{"formula": "K2CoV2O7", "sg": "P-421m", "xc": "r2SCAN+U", "cell volume per atom [Å³/atom]": 16.6}
{"formula": "FeF₂", "sg": "Pbca", "xc": "GGA-PBE", "site magnetic moment (max.) [μB]": 3.33, "saturation magnetisation μ_0M_s [T]": 0.00, "energy advantage of parallel spin alignment over the best alternative arrangement [meV per magnetic atom]": -35, "observed": "FeF2 (amorphous): saturation moment per atom 1.3 μB (film, approximate; saturated at high field, below 21 K, magnetization); FeF2 (rutile, P42/mnm): ordered moment 4.05 μB (powder, for Fe, neutron diffraction)"}
{"formula": "δ-VN", "xc": "the RPA on formation and cohesion (on PBE's orbitals)", "compound formation energy from RPA total energies [eV/atom]": -1.02, "RPA atomization energy per atom [eV/atom]": 5.98, "observed": "formation enthalpy -52 kcal/mol (298 K), cohesive energy 6.24 eV per atom (NaCl type)"}
{"formula": "Ni3Mo2O8(SeO3)", "sg": "P-1", "xc": "r2SCAN+U", "net magnetization [μB/atom]": 0.00}
{"formula": "CsCuHfSe₃", "sg": "Cmcm", "xc": "r²SCAN", "net magnetization [μB/atom]": 0.00}
{"formula": "Ca₂FeZrO₆", "sg": "P2₁/c", "xc": "r2SCAN+U", "cell volume per atom [Å³/atom]": 11.8}
{"formula": "FeS", "sg": "Pnma", "case": "double counting: following, kelvin: 600", "xc": "PBEsol+DMFT at 600 K, paramagnetic", "paramagnetic DFT+DMFT gap [eV]": 0.0, "DMFT long-time local moment along one axis in the paramagnetic state, maximum over sites [μB]": 3.6, "largest single-axis instantaneous local moment from dynamical mean-field theory [μB]": 3.66, "observed": "FeS (hexagonal troilite, P-62c): band gap 0.04 eV"}
{"formula": "CdFeOCl₃", "sg": "P2/m", "case": "transition: Néel", "xc": "r2SCAN+U fit to orders", "Weiss temperature θ from a fit to spin-configuration energies [K]": -1416, "magnon bandwidth from energy mapping [meV]": 138, "spin-wave velocity v_sw from exchange constants fitted to different magnetic orders [km/s]": 63.2}
{"formula": "RePt₈Pb", "sg": "P4/m", "xc": "GGA-PBE", "volumetric mass density [g/cc]": 19.89, "energy above the lowest-energy combination of other phases [meV atom⁻¹]": 88, "cohesive energy (E_coh) [eV/atom]": 5.50, "total density of states (TDOS) at E_F [per eV per atom]": 1.15}
{"formula": "Mn₃FeSe₅", "sg": "I4̄m2", "xc": "r²SCAN", "cell volume per atom [Å³/atom]": 21.5}
{"formula": "CeAcF₆", "sg": "P2₁/m", "xc": "GGA-PBEsol", "cell volume per atom [Å³/atom]": 14.5}
{"formula": "RuP₃", "sg": "P1̄", "xc": "r²SCAN", "net magnetization [μB/atom]": 0.00}
{"formula": "PbCO3", "sg": "R-3c", "xc": "PBE0", "cell volume per atom [Å³/atom]": 15.0, "observed": "PbCO3 (Pnma): volume 13.54 Å³/atom (diffraction)"}
{"formula": "Pa₃Os₂RhP₃", "sg": "P6̄m2", "xc": "r²SCAN", "ΔE_f [eV/atom]": -1.07}
{"formula": "Mn2VF6", "sg": "P42/mnm", "xc": "a study of an altermagnet's splitting in HSE06 (with r2SCAN+U's k-mesh correction)", "average altermagnetic spin splitting (HSE06) [eV]": 0.009}
{"formula": "HfCoH₃", "sg": "Cmcm", "xc": "GGA-PBE", "site magnetic moment (max.) [μB]": 0.58, "saturation magnetisation μ_0M_s [T]": 0.00, "magnitude of the spin polarization at the Fermi level [%]": 0.0, "energy advantage of parallel spin alignment over the best alternative arrangement [meV per magnetic atom]": -4}
{"formula": "Tl₂HfF₆", "sg": "Fm3̄m", "xc": "r2SCAN+rVV10", "net magnetization [μB/atom]": 0.00}
{"formula": "Cs₃TaS₄", "sg": "P2₁3", "xc": "HSE", "net magnetization [μB/atom]": 0.00}
{"formula": "Sr₂CaF₆", "sg": "Immm", "xc": "r²SCAN", "net magnetization [μB/atom]": 0.00}
{"formula": "Si(OH)4", "sg": "I41/a", "xc": "r²SCAN", "optical dielectric constant calculated with r2SCAN": 2.28}
{"formula": "TbB₂C₂", "sg": "P4/mbm", "xc": "GGA-PBE", "elastic shear modulus [GPa]": 126.9, "Young's modulus of elasticity [GPa]": 308}
{"formula": "Sr2FeAlO6", "sg": "Fm-3m", "xc": "r2SCAN+U", "theoretical band gap [eV]": 0.00}
{"formula": "MnGa₄", "sg": "Im3̄m", "case": "transition: Néel", "xc": "PBE force theorem", "Curie–Weiss temperature from the magnetic force theorem [K]": 10, "magnon bandwidth W (force theorem) [meV]": 299, "spin-wave velocity (magnetic force theorem) [km/s]": 61.4, "observed": "MnGa4 (phase not stated): Curie-Weiss temperature 453 K (483 to 678 K)"}
{"formula": "PaO₂I", "sg": "Cmcm", "xc": "r2SCAN+rVV10", "ΔE_f [eV/atom]": -3.11}